Calculated properties

Formula & Space group & System & Functional & Remark & Result & experiment \\
\hline
B3As2N & Cmc21 & - & DFT (LDA) & doubtful: it includes the strain energy of another functional's geometry & E$_{mix}$ (ref. BN and BAs, both P63mc) 318.7 meV per atom & - \\
SiS & Cmc21 & +1% biaxial strain in the (010) plane & PBEsol+D3(BJ) & - & atomic volume 21 Å³/atom & - \\
LaNiAl$_3$ & I-4m2 & on the lattice of LaNiGa3 & DFT-r2SCAN & - & nearest-neighbor distance averaged over all atoms 2.642 Å; average distance from the Al site to its first coordination shell 2.501 Å & - \\
TaNbCSe$_2$ & P3m1 & - & HSE06+D3(BJ) & - & bulk elastic modulus 98 GPa & - \\
ScZr2N3 & P-3m1 & - & r²SCAN+SOC & - & atomic volume 12 Å³/atom & - \\
AlSc$_2$In$_2$N$_5$ & Imm2 & - & DFT-PBEsol & - & lowest zone-centre optic mode frequency (negative when imaginary) -135.6 cm^-1; mean electronic dielectric constant ε$_∞$ 8.759; directionally averaged long-wavelength refractive index 2.959 & - \\
BeMgZn$_2$S$_4$ & P-42m & -1.5% biaxial strain in the (100) plane & DFT-PBEsol & - & lowest zone-centre optic mode frequency (negative when imaginary) 89.04 cm^-1; mean electronic dielectric constant ε$_∞$ 5.444; directionally averaged long-wavelength refractive index 2.333 & - \\
Pt$_3$Se$_2$ & R32 & - & DFT-HSE06 & - & theoretical band-gap energy 0.0 eV & - \\
platinum(IV) oxide (PtO$_2$) & R-3m & - & LDA+U & - & theoretical band-gap energy 0.9 eV & PtO2 (P-3m1): band gap 1.8 eV (nanostructure, quoted from Jin et al.) \\
AlInSbBi & Pmm2 & -1.6% biaxial strain in the (010) plane & DFT-r2SCAN & - & total energy per atom referenced to zero strain 4.895 meV per atom; avg. in-plane stress (+ = tension) -1.462 GPa & - \\
SrCaSnO$_4$ & Pmc2$_1$ & - & DFT-HSE06 & doubtful & hole effective mass (harmonic mean over directions) 2.558 m_e & - \\
SrIrCuZn & R3m & - & DFT-PBEsol & - & atomic volume 21 Å³/atom & - \\
Au$_3$Cu$_2$In & P-6m2 & - & DFT-r2SCAN & - & ΔE$_f$ 0.1 eV/atom & - \\
AlB$_2$N$_3$ & Imm2 & -0.5% uniaxial strain along [010] & DFT-PBEsol & - & lowest zone-centre optic mode frequency (negative when imaginary) 348.9 cm^-1; average lattice thermal conductivity at 300 K 153.9 W/(m K); orientation-averaged phonon thermal conductivity at 300 K for isotopically pure material 163.2 W/(m K) & - \\
CdSn2I4Br2 & C2/m & - & DFT-HSE06 & doubtful: it includes the strain energy of another functional's geometry & E$_{mix}$ (ref. CdSn$_2$I$_6$ and CdSn$_2$Br$_6$, both C2/m) 1.616 meV per atom & - \\
NdInOSe$_2$ & P4/nmm & at 1.5 GPa & DFT-r2SCAN & - & magnetization M 0.6 μB/atom & - \\
Ba$_2$AuAs & R3m & - & SCAN & doubtful: it includes the strain energy of another functional's geometry & ΔE$_f$ -1.1 eV/atom & - \\
β-Y2Si2O7 & C2/m & +1% biaxial strain in the (001) plane & DFT-PBEsol & without LO-TO splitting & highest phonon wavenumber at q = 0 (without LO–TO splitting) 1043 cm^-1 & - \\
Ti2Cr & Cmcm & at 4 GPa & DFT-r2SCAN & - & lattice parameter a 3.045 Å; b lattice parameter 12.69 Å; c-axis lattice parameter 4.549 Å; D$_{calc}$ 5.582 g/cm³; nearest-neighbor distance averaged over all atoms 2.438 Å; d$_{min}$(Ti–first shell) 2.431 Å & - \\
Tl$_2$HgSiSe$_4$ & I-42m & +1.2% shear strain between [110] and [001] & DFT-r2SCAN & - & lowest zone-centre optic mode frequency (negative when imaginary) 20.83 cm^-1 & - \\
NiRu$_2$ & P-3m1 & on the lattice of NiCu2 & DFT-HSE06 & - & electronic density of states near the Fermi level (within about 0.2 eV) 0.932 states/eV per atom; mean carrier speed at the Fermi energy 5.338 10⁵ m/s & - \\
BaSr$_3$Cl$_4$Br$_4$ & I4mm & - & SG4 & doubtful: it includes the strain energy of another functional's geometry & ΔE$_f$ -2.3 eV/atom & - \\
Sc2LaSi6 & P6/mmm & - & DFT-PBEsol & - & atomic volume 18 Å³/atom & - \\
Cu$_2$Zn$_3$ & R-3m & - & DFT-r2SCAN & - & D$_{calc}$ 8.444 g/cm³; nearest-neighbor distance averaged over all atoms 2.510 Å; lattice parameter a 4.157 Å; c-axis lattice parameter 12.74 Å; average nearest-neighbor distance at the 14-coordinate Cu site 2.716 Å & - \\